Computed values

## ordered MgS0.5Se0.5 (space group I-4m2), sulfur-site phosphorus, substituted fraction x = 1/8
revPBE results
theoretical largest spacing between adjacent energy levels near the Fermi level: 2.437 eV
theoretical energy gap between occupied and unoccupied states: 0.000 eV

## ordered ScGa0.5Al0.5O3 (space group R3)
DFT-PBE results
enthalpy of mixing ΔH_mix from the R3 end members Ga3AlO6 and Sc3AlO6: 9.969 meV per atom

## trigonal Te (space group P3121)
DFT-PBE results
atomic volume: 35 A^3/atom
experiment: volume 33.99 Å³/atom (diffraction)

## ZrSnTe4 (space group P-3m1), Bi substituting for Sn, 1 in 4
rev-vdW-DF2 results
DOS within ~0.4 eV of EF: 0.462 states/eV per atom